Calculated properties

At the r2SCAN level, NbMnAs [P-62m] (remark: not the ground state; doubtful) shows a polycrystalline shear modulus in the Voigt-Reuss-Hill approximation of 63.46 GPa, an isotropic Young's modulus in the Voigt–Reuss–Hill (VRH) scheme of 164.8 GPa, a stiffness matrix element C11 of 195.1 GPa, a stiffness matrix element C12 of 73.56 GPa, a stiffness matrix element C13 of 124.3 GPa and a stiffness matrix element C33 of 220.5 GPa.
At the PBEsol level, TiCo7 [Fm-3m] shows a ΔH_f of -0.09 eV atom⁻¹.
At the r2SCAN level, HfAu8 [I4/mmm] shows an average DOS within approximately ±0.2 eV of the Fermi level of 0.433 states/eV per atom.
According to r2SCAN, Cu4Al [P2_13] (remark: doubtful) has an average DOS within approximately ±0.4 eV of the Fermi level of 0.288 states/eV per atom.
According to r2SCAN, CrMnAl [I4mm] has a compression modulus of 217 GPa.
According to r2SCAN, Hf2Ti4NiSb [Pm] (-1.6% biaxial strain in the (100) plane) has a cell volume per atom of 17.2 Å3/atom.
At the HSE06 level, Sr3Mg4La [P4/mmm] shows an average DOS within approximately ±0.2 eV of the Fermi level of 0.704 states/eV per atom.
According to r2SCAN+D3(BJ), C12H12S4 [P21/c] (at 2 GPa) has a cell volume per atom of 9.1 Å3/atom. Experiment gives C12H12S4 (P21/c) at ambient pressure a volume of 10.66 Å³/atom (296 K, diffraction).
According to rVV10, PtV2S6 [C2/m] (at 6 GPa) has a cell volume per atom of 16.5 Å3/atom.
At the MACE-MPA-0 (machine-learned potential) level, MnPd5Sb [P4/mmm] shows a compression modulus of 129 GPa.
At the BEEF-vdW level, PtBiSe [Pmn2_1] shows an average DOS within approximately ±0.2 eV of the Fermi level of 0.554 states/eV per atom.
At the PET-OMAD-S (machine-learned potential) level, BeMg4Se5 [I-4] shows a compression modulus of 50 GPa.
At the PBEsol level, Mg2Hf2SbAs [Cmcm] (-0.5% biaxial strain in the (001) plane) shows a calculated band gap E_g of 0.00 eV.
According to r2SCAN, YFeIrSi2 [I-4m2] (-1% biaxial strain in the (001) plane) has a lattice parameter a of 3.979 angstrom, a cell parameter along the c axis of 9.763 angstrom, a mass per unit volume of 8.447 g cm⁻³, an average nearest-neighbor distance ⟨d_NN⟩ of 2.471 angstrom, a smallest first-neighbour distance of yttrium of 3.078 angstrom and a longest Y bond length in the first coordination shell of 3.149 angstrom.
According to r2SCAN, Co3Pt [I4/mmm] has a magnetic moment of 1.52 μ_B/atom.
According to GAM, CaSiS3 [Pm-3m] has a ΔH_f of -0.45 eV atom⁻¹.
According to r2SCAN, Cu2CdTiTe4 [I-42m] has a ΔH_f of -0.40 eV atom⁻¹.
At the PBEsol level, Cu2CdSiTe4 [Fmm2] shows a photon energy at which the absorption coefficient reaches 10 μm⁻¹ of 1.372 eV, a 589 nm reflectivity of 35.18 %, a n at 589 nm of 3.594, an extinction coefficient at 589 nm of 1.036, a n at 193 nm of 1.444 and an extinction coefficient at 193 nm of 2.231.
According to LDA, CuCoBr2I2 [P1] has a calculated band gap E_g of 0.00 eV.
According to PET-OMat-S (machine-learned potential), Ti2GaN [P63/mmc] (+1.5% uniaxial strain along [0001]) has an E_strained − E_unstrained of 2.072 meV per atom and a stress along the uniaxial loading direction (positive for tension) of 3.257 GPa.
At the PBEsol level, Sr3TaN3 [Cmcm] shows a calculated band gap E_g of 0.84 eV.
According to LDA, MnSe [P-3m1] (remark: not the ground state) has an average DOS within approximately ±0.2 eV of the Fermi level of 0.807 states/eV per atom, a Fermi-surface average of v_F of 2.915 10⁵ m/s, a DOS spin polarization near E_F of 31.81 % and a max. atomic spin moment m_s of 2.158 μ_B.
At the rev-vdW-DF2 level, CaYPd2Sn2 [P-3m1] shows a cell volume per atom of 23.1 Å3/atom.
According to LDA, Ba6MgPbO2 [Fm-3m] has an average DOS within approximately ±0.2 eV of the Fermi level of 0.996 states/eV per atom.